DFT results

* U2RuGa8 (space group P4/mmm), +1.6% uniaxial strain along [001]: HSE06 (remark: not the ground state; doubtful) volume 19.0 A^3/atom [measured: unstrained U2RuGa8 (P4/mmm): volume = 18.53 Å³/atom (diffraction)]
* CoFeGaRu (space group P42/mmc): HSE03 average DOS within approximately ±0.4 eV of the Fermi level 0.339 states/eV per atom, spin polarisation in the vicinity of the Fermi level -25.90 %, highest spin magnetic moment among all atomic sites 3.334 μ_B
* AlPtRh3 (space group Imm2): SevenNet-l3i5 (machine-learned potential) (remark: doubtful: it relaxed to a cell whose proportions differ from the given one's by over 8%) min. optical phonon freq. at Γ (imag. as negative) 72.38 cm⁻¹
* AlCaNi2Si (space group I-4m2): HSE06 (remark: doubtful: it includes the strain energy of another functional's geometry) formation enthalpy -0.45 eV atom⁻¹
* TiNb2Mo9 (space group Immm): PBEsol (remark: without LO-TO splitting) highest Γ-point phonon frequency 287 cm⁻¹
* Pt5Re (space group P-62m): SCAN average DOS within approximately ±0.2 eV of the Fermi level 1.151 states/eV per atom
* CoGe4Pd3Sr2 (space group P-4m2): LDA magnetization M 0.07 μB/atom
* Ti5Rh (space group C2/m), +1.12% shear strain between [001] and [010]: PET-MAD-S 1.6 (machine-learned potential) ΔE vs. the undeformed cell 0.392 meV per atom, τ_shear 0.719 GPa